Simulation summary

* cubic Ba2ZrTiO6 (space group Fm-3m, #225), +4.5% (001) biaxial strain, out-of-plane dimension fixed: PBEsol strain-induced change in total energy 61.47 meV atom⁻¹, mean in-plane stress σ∥ (positive = tensile) 14.21 GPa
* tetragonal CdSnO2 (space group P4mm, #99): rev-vdW-DF2 cell volume per atom 17.4 Å3/atom
* trigonal Lu2AuAlSe5 (space group P3m1, #156), P = 1 GPa: rev-vdW-DF2 change in cell volume -2.156 %
* rutile tin dioxide: PET-MAD-S 1.6 (machine-learned potential) cell volume per atom 12.1 Å3/atom; vs measured: volume = 11.92 Å³/atom (diffraction)